Simulation summary

| Compound | Symmetry | System | Method | Remark | Result | observed |
|---|---|---|---|---|---|---|
| BaMoN2 | P4/nmm, No. 129 | using the BaSnN2 cell parameters | DFT (r2SCAN) | - | density of states within about 0.2 eV of the Fermi energy 0.991 states/eV per atom | - |
| AlIn3Ge2S2 | C2 | - | MACE-MPA-0 (machine-learned potential) | - | Hill shear modulus 16.92 GPa; Hill-averaged Young's modulus 45.75 GPa; ν_VRH 0.352; isotropic aggregate V_P 4.064 km s⁻¹; polycrystalline transverse sound velocity 1.942 km s⁻¹; elastic Debye temperature θ_D 217.1 K | - |
| CsRb2KH4 | P4/mmm, No. 123 | under biaxial strain of -4.5% in the (001) plane | hybrid DFT (HSE06) | - | cell parameter a 5.799 Å; c 6.171 Å; crystal density 2.776 g/cm^3; mean NN distance 2.899 Å; shortest H–neighbor distance in the first coordination shell 2.899 Å; longest H bond length in the first coordination shell 3.086 Å | - |
| CaRhSiN | P4/nmm, No. 129 | - | TPSS | - | E_f -1.06 eV atom⁻¹ | - |
| La6MnZnN2 | I4/mmm, No. 139 | under biaxial strain of +1.2% in the (110) plane | MACE-MPA-0 (machine-learned potential) | - | softest optical mode frequency at q = 0 (negative if unstable) 43.25 1/cm | - |
| CdGa4Bi4Te | R3m, No. 160 | under biaxial strain of +1.5% in the (11-20) plane | DFT (r2SCAN) | - | ΔE vs. the undeformed cell 3.765 meV per atom; mean in-plane stress (negative in compression) 1.221 GPa | - |
| cyclohexasulfur (S) | - | under 1 GPa pressure | vdW-DF3-opt1 | - | calculated E_g 1.61 eV | S (Fddd) at ambient pressure: band gap 2.6 eV (300 K) |
| Fe2SiGe | P4/mmm, No. 123 | - | PBEsol+DMFT | - | calculated E_g 0.00 eV | - |
| Ti6PdAu | Pm-3, No. 200 | - | PET-OMAD-S (machine-learned potential) | - | isotropic aggregate V_P 5.325 km s⁻¹; polycrystalline transverse sound velocity 2.886 km s⁻¹; elastic Debye temperature θ_D 382.3 K | - |
| Sc2PO | R-3m, No. 166 | - | DFT (r2SCAN) | - | density of states within about 0.2 eV of the Fermi energy 0.343 states/eV per atom; mean Fermi velocity ⟨v_F⟩ 5.634 10⁵ m/s; isotropically averaged Drude plasma energy 4.741 eV; intraband plasma frequency ω_p (E ∥ ab) 4.415 eV; intraband plasma frequency ω_p (E ∥ c) 5.334 eV; direction-averaged resistivity scaling figure of merit (ρ_0λ) 13.57 10⁻¹⁶ Ω m² | - |
| ScNi5 | F-43m | - | DFT-PBEsol | - | mean atomic volume 11.9 Å3/atom | ScNi5 (P6/mmm): volume 12.34 Å³/atom (diffraction) |
| PbTe | P63/mmc | - | DFT (r2SCAN) | - | mean atomic volume 35.4 Å3/atom | PbTe (Fm-3m): volume 33.73 Å³/atom (diffraction) |
| cubic SnO2 | Pa-3, No. 205 | +0.5% uniaxial deformation along [111] | PET-MAD-S 1.6 (machine-learned potential) | - | mean atomic volume 11.1 Å3/atom | unstrained SnO2 (P42/mnm): volume 11.92 Å³/atom (diffraction) |
| Ta2O5 | Pmmn | -3% uniaxial strain along [010] | DFT-PBEsol | without LO-TO splitting | ω_max(Γ) 1038 1/cm | - |
| Tl2SiSe3 | P-1, No. 2 | under biaxial strain of -0.8% in the (001) plane | hybrid DFT (HSE06) | - | mean atomic volume 31.1 Å3/atom | - |
| Cd3Hg2SeTe4 | R3m, No. 160 | - | hybrid DFT (HSE06) | - | calculated smallest valence-to-conduction band gap at the same k-point 0.521 eV | - |
| Ba2Co3IrAs4 | C222, No. 21 | - | PBEsol+SOC | doubtful: it includes the strain energy of another functional's geometry | enthalpy of mixing ΔH_mix from the I4/mmm end members BaIr2As2 and BaCo2As2 4.051 meV per atom | - |
| NaErPoTe | R-3m, No. 166 | - | hybrid DFT (HSE06) | not the ground state | highest spin magnetic moment among all atomic sites 3.015 μ_B | - |
| RuAgO4 | I-4, No. 82 | - | DFT (r2SCAN) | doubtful: it relaxed to a cell whose proportions differ from the given one's by over 8% | mean atomic volume 16.3 Å3/atom | - |
| ZnSiO3 | Amm2 | - | rigid-ion Morse (force field) | - | softest optical mode frequency at q = 0 (negative if unstable) 52.49 1/cm | - |
| anatase TiO2 | - | - | DFT (r2SCAN) | - | softest optical mode frequency at q = 0 (negative if unstable) 137.6 1/cm; directionally averaged lattice thermal conductivity κ_L at 300 K 10.24 W m⁻¹ K⁻¹; κ_L along the c axis at 300 K 7.142 W m⁻¹ K⁻¹ | TiO2 (I41/amd): thermal conductivity 4.3 W/(m K) (film, 345 nm, along c, 295 K, time-domain thermoreflectance); TiO2 (anatase, I41/amd): thermal conductivity 5.7 W/(m K) (300 nm polycrystalline sputtered film, through-thickness, electrical conductivity below 3 S/m, pulsed light heating thermoreflectance) |
| L12 TiPd3 | - | under biaxial strain of +0.75% in the (111) plane | SevenNet-l3i5 (machine-learned potential) | - | ΔE vs. the undeformed cell 1.378 meV per atom; mean in-plane stress (negative in compression) 1.902 GPa | - |
| Li4AuNI2 | Immm, No. 71 | - | PET-MAD-S 1.6 (machine-learned potential) | without LO-TO splitting | ω_max(Γ) 647 1/cm | - |
| Cr2MoFe | Fm-3m, No. 225 | using the V2MoFe cell parameters | r²SCAN-L | doubtful | mean Fermi velocity ⟨v_F⟩ 2.349 10⁵ m/s | - |